DFT results

* B$_{2}$CoIr$_{2}$Sc in Cccm, orthorhombic: PBEsol+SOC computed bandgap energy 0.0 eV
* Au2TiF6 in P-31m, on the lattice of Ag2TiF6: r²SCANh computed bandgap energy 1.8 eV
* CaO$_{4}$Y$_{2}$ in Cmcm, orthorhombic: hybrid DFT (HSE06) computed bandgap energy 4.7 eV
* Ga$_{6}$In$_{2}$SSe$_{7}$ in P3m1, trigonal, +1% biaxial strain in the (0001) plane: CAM-B3LYP computed bandgap energy 3.7 eV
* Li$_{2}$O in P4$_{2}$/mnm, tetragonal: hybrid DFT (HSE06) computed bandgap energy 5.2 eV [lab value: Li2O (Fm-3m): band gap 8.0 eV]
* kesterite Ag$_{2}$GeS$_{4}$Zn, on the lattice of Ag2ZnSiS4: DD-r²SCANH computed bandgap energy 2.5 eV [lab value: unstrained Ag2GeS4Zn (tetragonal, I-42m): band gap 2.5 eV]
* alpha-Ge$_{3}$N$_{4}$, +1.2% biaxial strain in the (11-20) plane: DFT (r2SCAN) computed bandgap energy 2.6 eV
* ZrSiC2 in Cm: hybrid DFT (HSE06) computed bandgap energy 0.9 eV
* AsGa$_{4}$P$_{2}$Sb in P3m1, trigonal, on the lattice of Al4P2AsSb: hybrid DFT (HSE06) computed bandgap energy 0.3 eV
* MgGeZn3O5 in Imm2, on the lattice of MgCdZn3O5: HISS computed bandgap energy 1.3 eV
* N$_{2}$TaZn in I4$_{1}$/amd, tetragonal, on the lattice of MgTaN2: DFT (r2SCAN) computed bandgap energy 0.0 eV
* AlGa$_{2}$P$_{3}$ in P3m1, trigonal, +2% biaxial strain in the (0001) plane, other dimensions held: r²SCAN0 computed bandgap energy 3.1 eV